DFT results

[hybrid DFT (HSE06)] YAl2ThO5N (Pmc2_1): calculated energy gap = 4.8 eV
[DFT (r2SCAN)] BaBiSbSe2 (Pm): calculated energy gap = 0.0 eV
[r²SCAN+rVV10] Au2O3Se3S (P1): calculated energy gap = 0.5 eV
[hybrid DFT (HSE06)] Li2Si2O5·10H2O (C2): calculated energy gap = 6.9 eV
[hybrid DFT (HSE06)] manganese monotelluride (F-43m): calculated energy gap = 2.8 eV [expt.: MnTe (zincblende, F-43m): band gap = 3.2 eV (film, metastable, MBE-grown)]
[r²SCAN+rVV10] Cr2CuAs2 (P3m1): calculated energy gap = 0.0 eV
[DFT (r2SCAN)] lithium alanate (P2/c): calculated energy gap = 3.9 eV
[DFT (r2SCAN)] Ga2MoO5 (P-1): calculated energy gap = 0.7 eV
[r²SCAN+rVV10] Al2MoSe4 (C2/c): calculated energy gap = 0.6 eV
[hybrid DFT (HSE06)] TlBaF5 (C2/c): calculated energy gap = 5.0 eV
[r²SCAN+U] Y2CuFeO5 (Pmn2_1): calculated energy gap = 1.6 eV
[r²SCAN+U] cobaltic fluoride (C2/c): calculated energy gap = 2.4 eV
[hybrid DFT (HSE06)] CuNi3O4 (I4/mmm): calculated energy gap = 2.3 eV
[hybrid DFT (HSE06)] Y2CrZrO6 (P21/c): calculated energy gap = 2.1 eV
[r²SCAN+rVV10] ZnFeAl2Te6 (P1), spin polarisation off: calculated energy gap = 0.1 eV
[r²SCAN+U] FeScRuO5 (P2_1/c): calculated energy gap = 0.6 eV
[G0W0 with spin-orbit coupling] BiTaO4 (P-1): calculated energy gap = 4.1 eV [expt.: band gap = 2.77 eV (powder, UV-visible diffuse reflectance)]
[DFT (r2SCAN)] Be2InSi2N5 (Pna2_1): calculated energy gap = 3.8 eV
[hybrid DFT (HSE06)] Ce2CoSe4 (P21): calculated energy gap = 2.2 eV
[DFT (r2SCAN)] CaGe2Bi2 (R-3m): calculated energy gap = 0.0 eV
[r²SCAN+U+rVV10] Fe2O3·5H2O (C2): calculated energy gap = 3.5 eV
[DFT (r2SCAN)] KCoO2 (I-42d): calculated energy gap = 0.2 eV
[PBE0] silicon(IV) oxide (I-42d): calculated energy gap = 8.2 eV [expt.: SiO2 (amorphous, fused silica): band gap = 9.0 eV (298 K)]
[r²SCAN+rVV10] Ba3Zn2O5 (P2_1/c): calculated energy gap = 2.2 eV